Simulation summary

We ran PET-MAD-S 1.6 (machine-learned potential) on CuNb3 [Pm-3n] and found that its atomic volume is 17 Å³/atom.
We ran PBEsol on CuFe2Ti3 [P4/mmm] and found that its atomic volume is 13 Å³/atom.
We ran MACE-MPA-0 (machine-learned potential) on Hf3MnZr2 [Cmmm] and found that its atomic volume is 20 Å³/atom.
When Mg2Pd3Sb [P-3m1] is calculated with r²SCAN, the atomic volume is 17 Å³/atom.
When Zr3Fe [Cmcm] is calculated with PBEsol, the atomic volume is 19 Å³/atom. As measured, Zr3Fe (Cmcm) has a volume of 20.09 Å³/atom (diffraction).
When Au3GaY4 [Cm] is calculated with r²SCAN, the atomic volume is 24 Å³/atom.
When Ru3RhCo5 [Fmm2] is calculated with r²SCAN, the atomic volume is 12 Å³/atom.
We ran PBEsol on GaPd2S3 [Cm] and found that its atomic volume is 19 Å³/atom.